How well do first-principles methods describe LiMoO2(PO4) (P21/c)?

### Volume
| source | value | notes |
|---|---|---|
| r2SCAN | 12.47 Å³/atom | calculated |
| lab | 12.47 Å³/atom | 293 K, diffraction |